Calculations on Ga4Al4TeSe7 (space group P3m1) (under uniaxial strain of +2% in the [11-20] direction) with rVV10 yield a volume of 27 Å³/atom.
Calculations on ditantalum carbide (Ta2C) (space group Fd-3m) with DFT (PBEsol) yield a volume of 14 Å³/atom. Experimentally, Ta2C (P-3m1) has a volume of 13.77 Å³/atom (293 K, diffraction).
Calculations on CrRh2 (space group P63/mmc) (-1% biaxial strain in the (11-20) plane) with DFT-LDA yield a volume of 12 Å³/atom.
With r2SCAN meta-GGA, we obtain for antiperovskite Ca3AuN (under uniaxial strain of -1.2% in the [001] direction) a volume of 22 Å³/atom. Measurements on unstrained Ca3AuN (Pm-3m) find a volume of 22.42 Å³/atom (diffraction).
With r2SCAN+SOC, we obtain for Zr4CN3 (space group Amm2) a volume of 13 Å³/atom.
Calculations on TaNb3V4Al4 (space group Pmm2) (+1% biaxial strain parallel to (001)) with HSE06 hybrid DFT yield a volume of 16 Å³/atom.
Calculations on Y2AlInCl8 (space group P-1) with rVV10 yield a volume of 28 Å³/atom.
With mBEEF, we obtain for Pb2MgS3 (space group P-3m1) a volume of 24 Å³/atom.
Calculations on TiSiC2 (space group P3m1) (at 12 GPa) with HSE06 hybrid DFT yield a volume of 11 Å³/atom.
Calculations on alpha-CO (space group P213) (at 0.5 GPa) with r2SCAN+D3(BJ) (remark: doubtful: two programs disagree under rVV10) yield a volume of 19 Å³/atom.
With SOGGA, we obtain for PtFe3 (space group R-3m) a volume of 13 Å³/atom. In the lab, PtFe3 (Pm-3m) shows a volume of 12.97 Å³/atom (diffraction).
Calculations on HfO (space group P-62m) with LAK yield a volume of 13 Å³/atom.